Calculated properties

hexagonal HfCr2 (P6_3/mmc) | r2SCAN | a-axis length: 5.019 Å | lattice parameter c: 8.056 Å [observed: a = 5.072, c = 8.226 Å (MgZn2 type (C14))]
rh-indium oxide, Zn substitutional on In (ZnIn), 1 in 12 | PBEsol | a-axis length: 5.489 Å | lattice parameter c: 14.50 Å | doped-site bond distance d_avg, averaged over the 6 nearest neighbours: 2.121 Å | ΔV_atom/V_atom: -1.410 %
rhombohedral HfZrCN (R3m), Na substitutional on Hf (NaHf), 1 in 7 | PBE | a-axis length: 3.281 Å | lattice parameter c: 16.05 Å | doped-site bond distance d_avg, averaged over the 6 nearest neighbours: 2.421 Å | ΔV_atom/V_atom: 0.557 %
trigonal TlGaSSe (P3m1) | PBE+D3(BJ) | a-axis length: 3.875 Å | lattice parameter c: 15.95 Å
cubic osmium trioxide (OsO3) (Pm-3m), N substitutional on O (NO), 1 in 24 | PBE | a-axis length: 3.759 Å | doped-site bond distance d_avg, averaged over the 2 nearest neighbours: 1.825 Å | ΔV_atom/V_atom: 0.103 %
monoclinic Ge18Si23P (Cm) | PBEsol | a-axis length: 6.781 Å | unit-cell parameter b: 11.73 Å | lattice parameter c: 22.32 Å
trigonal K2NaCl3 (P-3m1) | PBE | a-axis length: 4.335 Å | lattice parameter c: 10.73 Å
monoclinic CdZnO2 (Cm) | PBE | a-axis length: 11.39 Å | unit-cell parameter b: 3.415 Å | lattice parameter c: 6.029 Å | ρ: 6.028 g/cm^3 | average nearest-neighbor distance ⟨dNN⟩: 2.053 Å | ∠(a, c) of the conventional cell: 99.71 °
TiSnSe4 (P-3m1) | PBE+D3(BJ) | a-axis length: 3.683 Å | lattice parameter c: 11.86 Å
α-gallium oxide (R-3c), N substitutional on O (NO), 16.7% N | r2SCAN | a-axis length: 5.047 Å | lattice parameter c: 13.48 Å | doped-site bond distance d_avg, averaged over the 4 nearest neighbours: 2.046 Å | ΔV_atom/V_atom: 2.235 %
rhombohedral BiI3 (R-3) | PBE+D3(BJ) | a-axis length: 7.526 Å | lattice parameter c: 20.64 Å | ρ: 5.804 g/cm^3 | average nearest-neighbor distance ⟨dNN⟩: 3.089 Å | average interlayer spacing: 6.879 Å [observed: a = 7.525, c = 20.703 Å (trigonal layered), density = 5.778 g/cm³ (293 K)]
Mg2Cd2ZnHgTe6 (C2), In substituting for Cd (site 2 of 2), 25% In | r2SCAN | a-axis length: 6.486 Å | unit-cell parameter b: 19.40 Å | lattice parameter c: 6.502 Å | doped-site bond distance d_avg, averaged over the 4 nearest neighbours: 2.941 Å | ΔV_atom/V_atom: 1.493 %
zinc-blende boron phosphide (F-43m), Si substitutional on P (SiP), 1 in 27 | r2SCAN | a-axis length: 4.536 Å | doped-site bond distance d_avg, averaged over the 4 nearest neighbours: 2.009 Å | ΔV_atom/V_atom: 0.274 %
triclinic Sr2Pd2In (P-1), Hg substitutional on In (HgIn), 1 in 6 | r2SCAN | a-axis length: 6.037 Å | unit-cell parameter b: 6.044 Å | lattice parameter c: 8.343 Å | doped-site bond distance d_avg, averaged over the 4 nearest neighbours: 2.851 Å | ΔV_atom/V_atom: -0.365 %
monoclinic FeCoB2 (P2_1/m) | PBE | a-axis length: 3.956 Å | unit-cell parameter b: 3.010 Å | lattice parameter c: 5.272 Å | ρ: 7.215 g/cm^3 | average nearest-neighbor distance ⟨dNN⟩: 1.958 Å | ∠(a, c) of the conventional cell: 90.69 °
monoclinic InGa5As6 (Cm) | PBE | a-axis length: 7.148 Å | unit-cell parameter b: 12.38 Å | lattice parameter c: 7.149 Å | ρ: 5.081 g/cm^3 | average nearest-neighbor distance ⟨dNN⟩: 2.508 Å | ∠(a, c) of the conventional cell: 109.5 °
BiSb3STe5 (Cm) | PBE+D3(BJ) | a-axis length: 15.04 Å | unit-cell parameter b: 4.187 Å | lattice parameter c: 9.738 Å | ρ: 6.766 g/cm^3 | average nearest-neighbor distance ⟨dNN⟩: 2.828 Å | ∠(a, c) of the conventional cell: 95.06 °
trigonal Mg4GeSiO8 (P3m1) | PBE | a-axis length: 6.037 Å | lattice parameter c: 4.906 Å
cubic palladium diselenide (PdSe2) (Pa-3), Sb substitutional on Se (SbSe), 1 in 16 | r2SCAN | a-axis length: 6.258 Å | doped-site bond distance d_avg, averaged over the 4 nearest neighbours: 2.632 Å | ΔV_atom/V_atom: 1.002 %
MoSi2-type Hf2Cu, under -1% of biaxial strain in the (001) plane | PBEsol | a-axis length: 3.103 Å | lattice parameter c: 11.20 Å [observed: unstrained Hf2Cu (I4/mmm): a = 3.17, c = 11.133 Å (X-ray powder diffraction)]
tetragonal HfCoNiSi2 (I-4m2) | PBEsol | a-axis length: 3.691 Å | lattice parameter c: 9.630 Å
ScCl3 (R-3) | PBE+D3(BJ) | a-axis length: 6.345 Å | lattice parameter c: 17.63 Å | ρ: 2.452 g/cm^3 | average nearest-neighbor distance ⟨dNN⟩: 2.491 Å | average interlayer spacing: 5.877 Å [observed: a = 6.38, c = 17.78 Å (α-TiCl3 type, X-ray diffraction), density = 2.39 g/cm³ (rhombohedral, 298 K, X-ray density)]
SnPtS3Se (P3m1), under -0.8% of biaxial strain in the (0001) plane (on the ordered crystal's own axes) | PBE+D3(BJ) | a-axis length: 3.618 Å | lattice parameter c: 11.13 Å
cubic Zn4SnSiO8 (F-43m), N substitutional on O (NO) (1-fold site), 1 in 32 | r2SCAN | a-axis length: 8.413 Å | average distance from the dopant site to its nearest neighbor: 1.780 Å | ΔV_atom/V_atom: 0.060 %